formula	space group	system	method	remark	formation energy [eV per atom]	experiment
Li2BaSiSSe3	Cm	-	HSE	doubtful: it includes the strain energy of another functional's geometry	-1.4	-
CaAuAl	No. 129	-	MS-B86bl	doubtful: it includes the strain energy of another functional's geometry	-0.7	-
Sn3S2Se4	C2/m	sheet, 1 layer	DFT-LDA	-	-0.3	-
SnC5Si2	No. 82	-	RPA@r2SCAN	-	0.4	-
La2YGa3N6	No. 5	-	HSE	-	-1.0	-
MnSnSe4	C2/m	-	optB86b-vdW	doubtful: it includes the strain energy of another functional's geometry	-0.4	-
TaPd3	No. 59	-	PET-OMat-S (machine-learned potential)	-	-0.5	TaPd3 (I4/mmm): formation enthalpy -144.4 kJ/mol (direct synthesis calorimetry at 1473 K)
CoPSe	No. 14	-	HSE	doubtful: it includes the strain energy of another functional's geometry	-0.5	-
Ti2Os3RuSi2	No. 224	-	optB86b-vdW	doubtful: it includes the strain energy of another functional's geometry	-0.7	-
SrY4Se5	No. 166	-	DFT-LDA	doubtful: it includes the strain energy of another functional's geometry	-1.9	-
Ca2VIr3	No. 194	-	r²SCAN	-	-0.5	-
ZnGaSnSb3	Imm2	-	SevenNet-0 (machine-learned potential)	-	-0.1	-
SrMgAu	Pnma	-	OFR2	doubtful: it includes the strain energy of another functional's geometry	-0.6	-
La4Ti3O12	No. 148	-	HSE	-	-3.5	-
La2PbI2	No. 166	-	r2SCAN+D3(BJ)	-	-1.5	-
Ti6NO	No. 163	-	BEEF-vdW	doubtful: it includes the strain energy of another functional's geometry	-1.1	-
SrCuZn3	No. 63	-	HSE	doubtful: it includes the strain energy of another functional's geometry	-0.1	-
Pb7Se6Te	C2/m	-	HSE	-	-0.6	-
LaAuAl3Ga3	No. 99	-	DFT-LDA	doubtful: it includes the strain energy of another functional's geometry	-0.5	-
UIr3	Pm-3m	-	HSE	doubtful: it includes the strain energy of another functional's geometry	-0.8	-
YAgSe2	No. 164	-	MACE-MPA-0 (machine-learned potential)	-	-1.2	-
FeRh5Ga4	No. 123	-	BEEF-vdW	doubtful: it includes the strain energy of another functional's geometry	-0.6	-
TiVRuSn	No. 216	-	r²SCAN	-	-0.5	-
Rb2BaCd2Se3S	Cm	-	PET-MAD-S 1.6 (machine-learned potential)	-	-1.4	-
V2Cu3Au	No. 6	-	PET-OMat-S (machine-learned potential)	-	0.1	-
Sr2Bi3	No. 52	-	PET-MAD-S 1.6 (machine-learned potential)	-	-0.9	-
Nb2CrB2	No. 127	-	GGA-PBEsol	-	-0.7	-
La6Mn2InGaS14	P3	-	HSE	not the ground state	-1.9	-
HfZr2CN2	I4/mmm	-	r2SCAN+D3(BJ)	-	-1.8	-
Ca3ZnAl3Sn2	P-62m	-	PET-OMat-S (machine-learned potential)	-	-0.4	-
RhCu8	No. 139	-	r²SCAN	-	0.0	-
Mg5Zr4	No. 139	-	optB88-vdW	doubtful: it includes the strain energy of another functional's geometry	0.0	-